Computed values

Calculations on Sr₃BaO₄ (space group Pm3̄m) ((001)-plane biaxial strain: +1%) with DFT (r2SCAN) yield an average volume per atom of 18.6 Å3/atom.
With MACE-MPA-0 (machine-learned potential), we obtain for Ti3Co6Ni2Pt (space group C2/m) an average volume per atom of 12.2 Å3/atom.
Calculations on AlGaSc₂N₄ (space group P4/mmm) (P = 1.5 GPa) with HSE12 yield an average volume per atom of 10.1 Å3/atom.
Calculations on Ca2Cu4Se3S (space group Cm) with PET-MAD-S 1.6 (machine-learned potential) yield an average volume per atom of 19.0 Å3/atom.
Calculations on chalcopyrite GaAgTe₂ with hybrid DFT (HSE06) yield an average volume per atom of 30.9 Å3/atom. When it is measured, the volume is 29.51 Å³/atom (diffraction).
Calculations on ZnHgSeS (space group Cc) (+2.4% axial strain in the [010] direction) with DFT-PBEsol yield an average volume per atom of 23.8 Å3/atom.
With SevenNet-l3i5 (machine-learned potential), we obtain for RhNb₄ (space group I4/m) an average volume per atom of 17.8 Å3/atom.
With DFT (LDA), we obtain for Zn₅CdS₄Se₂ (space group P3m1) an average volume per atom of 20.6 Å3/atom.
Calculations on Ir₂HfSc₂ (space group P3̄m1) (+2.25% axial strain in the [112̄0] direction) with HSE12s yield an average volume per atom of 19.8 Å3/atom.
Calculations on Bi₂Mg₄O (space group I4/mmm) with DFT-PBEsol yield an average volume per atom of 20.2 Å3/atom.
Calculations on CrB-type SrSi with MS-B86bl yield an average volume per atom of 28.3 Å3/atom. Experimentally, SrSi (Cmcm) has a volume of 27.64 Å³/atom (diffraction).
With DFT (LDA), we obtain for GaCuPdMg (space group F4̄3m) an average volume per atom of 13.8 Å3/atom.
Calculations on ZnCd₄SeTe₄ (space group I4̄m2) ((001)-plane biaxial strain: -2.25%) with DFT (r2SCAN) yield an average volume per atom of 32.0 Å3/atom.
Calculations on Mo₂HfWS₈ (space group P6̄m2) with r²SCAN+D3(BJ) yield an average volume per atom of 18.9 Å3/atom.
With optB86b-vdW, we obtain for Ti2Co3NiAl6 (space group I4mm) an average volume per atom of 13.0 Å3/atom.
With SevenNet-l3i5 (machine-learned potential), we obtain for Sb₃Se₂ (space group R3̄m) ((0001)-plane biaxial strain: -2.4%) an average volume per atom of 28.2 Å3/atom.
With WC, we obtain for AlMgAu₆ (space group Fm3̄m) an average volume per atom of 17.0 Å3/atom.
With DFT (r2SCAN), we obtain for alpha-PbO2-type GeO₂ (space group Pbcn) ((001)-plane biaxial strain: +0.75%) an average volume per atom of 9.2 Å3/atom. Experiment gives unstrained GeO2 (P42/mnm) a volume of 9.23 Å³/atom (diffraction).
With hybrid DFT (HSE06), we obtain for Zn3CdO2S2 (space group C2) an average volume per atom of 16.5 Å3/atom.
With DFT (r2SCAN), we obtain for Nb₂Ti₆CN (space group Fm3̄m) an average volume per atom of 14.7 Å3/atom.
With PET-MAD-S 1.6 (machine-learned potential), we obtain for Ir2PtCu2Al3 (space group Cmm2) an average volume per atom of 13.6 Å3/atom.
With DFT (r2SCAN), we obtain for CuK₂F₂Br₂ (space group C2/m) an average volume per atom of 22.5 Å3/atom.
With hybrid DFT (HSE06), we obtain for NbTaAsP (space group Imm2) an average volume per atom of 16.4 Å3/atom.
Calculations on AlSF (space group P3m1) with r²SCAN+rVV10 yield an average volume per atom of 18.9 Å3/atom.